{"formula": "Co4Ni15Zn", "sg": "P4/mmm", "xc": "DFT (r2SCAN)", "ω_p [eV]": 5.49, "rms Fermi velocity ⟨v_F²⟩^(1/2) [×10⁵ m/s]": 3.74, "interconnect figure of merit ρλ [×10⁻¹⁶ Ω m²]": 8.87, "lowest Drude plasma frequency [eV]": 5.03, "max. plasma freq. [eV]": 5.71, "product of resistivity and electron mean free path along the most favourable axis [×10⁻¹⁶ Ω m²]": 7.47}
{"formula": "Ta2V3W6", "sg": "C2/m", "xc": "DFT (r2SCAN)", "ω_p [eV]": 5.54, "rms Fermi velocity ⟨v_F²⟩^(1/2) [×10⁵ m/s]": 5.41, "interconnect figure of merit ρλ [×10⁻¹⁶ Ω m²]": 9.70, "lowest Drude plasma frequency [eV]": 5.15, "max. plasma freq. [eV]": 6.05, "product of resistivity and electron mean free path along the most favourable axis [×10⁻¹⁶ Ω m²]": 8.37}
{"formula": "Y3Cu3Si", "sg": "C2/m", "xc": "DFT (r2SCAN)", "ω_p [eV]": 2.67, "rms Fermi velocity ⟨v_F²⟩^(1/2) [×10⁵ m/s]": 2.89, "interconnect figure of merit ρλ [×10⁻¹⁶ Ω m²]": 21.4, "lowest Drude plasma frequency [eV]": 1.85, "max. plasma freq. [eV]": 3.62, "product of resistivity and electron mean free path along the most favourable axis [×10⁻¹⁶ Ω m²]": 12.5}
{"formula": "Sc5MgZn6", "sg": "Immm", "xc": "DFT (r2SCAN)", "ω_p [eV]": 3.43, "rms Fermi velocity ⟨v_F²⟩^(1/2) [×10⁵ m/s]": 3.69, "interconnect figure of merit ρλ [×10⁻¹⁶ Ω m²]": 16.9, "lowest Drude plasma frequency [eV]": 2.84, "max. plasma freq. [eV]": 3.75, "product of resistivity and electron mean free path along the most favourable axis [×10⁻¹⁶ Ω m²]": 14.9}
{"formula": "Cr3Si4", "sg": "I4/mmm", "xc": "DFT (r2SCAN)", "ω_p [eV]": 2.32, "rms Fermi velocity ⟨v_F²⟩^(1/2) [×10⁵ m/s]": 2.64, "interconnect figure of merit ρλ [×10⁻¹⁶ Ω m²]": 25.6, "lowest Drude plasma frequency [eV]": 1.69, "max. plasma freq. [eV]": 2.58, "product of resistivity and electron mean free path along the most favourable axis [×10⁻¹⁶ Ω m²]": 21.7}
{"formula": "YPtZn2Ga", "sg": "Imm2", "xc": "DFT (r2SCAN)", "ω_p [eV]": 5.97, "rms Fermi velocity ⟨v_F²⟩^(1/2) [×10⁵ m/s]": 7.28, "interconnect figure of merit ρλ [×10⁻¹⁶ Ω m²]": 10.4, "lowest Drude plasma frequency [eV]": 5.32, "max. plasma freq. [eV]": 6.56, "product of resistivity and electron mean free path along the most favourable axis [×10⁻¹⁶ Ω m²]": 8.71}
{"formula": "BaAgInSn2", "sg": "I-4m2", "xc": "DFT (r2SCAN)", "ω_p [eV]": 2.76, "rms Fermi velocity ⟨v_F²⟩^(1/2) [×10⁵ m/s]": 6.35, "interconnect figure of merit ρλ [×10⁻¹⁶ Ω m²]": 44.2, "lowest Drude plasma frequency [eV]": 2.47, "max. plasma freq. [eV]": 2.89, "product of resistivity and electron mean free path along the most favourable axis [×10⁻¹⁶ Ω m²]": 41.3}
{"formula": "PtSi", "sg": "I4/mcm", "xc": "DFT (r2SCAN)", "ω_p [eV]": 3.19, "rms Fermi velocity ⟨v_F²⟩^(1/2) [×10⁵ m/s]": 7.04, "interconnect figure of merit ρλ [×10⁻¹⁶ Ω m²]": 35.5, "lowest Drude plasma frequency [eV]": 2.67, "max. plasma freq. [eV]": 4.05, "product of resistivity and electron mean free path along the most favourable axis [×10⁻¹⁶ Ω m²]": 23.0, "experiment": "PtSi (Pnma): plasma energy = 3.69 eV (film, IR ellipsometry)"}